Simulation summary

LiBaAlF6 in P312 was studied in HSE, where its calculated E_g equals 9.26 eV.

Within HSEsol, the (110) face of NbRh in Pmma (thickness t = 5.1 Å) is found to have a calculated E_g of 0.00 eV. When bulk NbRh (phase not stated) is measured, the band gap is 0 eV (a metal, no gap).

Within HSE, an atomically thin sheet of Si2Te3 in P-31m (3 ML) is found to have a calculated E_g of 0.00 eV. As measured, bulk Si2Te3 (P-31c) has a band gap of 2.2 eV.

Within HSE, Ti6C3SO in C2 is found to have a calculated E_g of 0.00 eV.

CdZn4Te5 in I-4 was studied in HSE, where its calculated E_g equals 1.99 eV.

CsRb3Tl2Cl10 in Pmm2 was studied in GGA-PBEsol, where its calculated E_g equals 2.02 eV.

Within GGA-PBEsol, the (10-10) face of Ti2TaRu6Al3 in P-3m1 (thickness t = 7.4 Å) is found to have a calculated E_g of 0.00 eV.

The (100) face of MgLa2Y in I-4m2 (thickness t = 4.9 Å) was studied in HSE, where its calculated E_g equals 0.00 eV.

Within HISS+SOC, a (001) surface slab of Mg4PdBi (approximately 10 Å thick, indexed in the unit cell of the ordered structure) is found to have a calculated E_g of 0.00 eV.

The (100) surface of ZrTiO4 in P-421m (7.1 Å film) was studied in HSE, where its calculated E_g equals 4.29 eV. Experimentally, bulk ZrTiO4 (alloy, Pbcn) has a band gap of 3.65 eV (diffuse reflectance at room temperature).

The (11-20) surface of hexagonal perovskite RbCoCl3 in P63/mmc (13.8 Å film) was studied in HSE (remark: doubtful: the cell's symmetry or starting geometry may have kept it from a lower structure), where its calculated E_g equals 3.91 eV.

Within rev-vdW-DF2, Sc2BiS in R-3m is found to have a calculated E_g of 0.00 eV.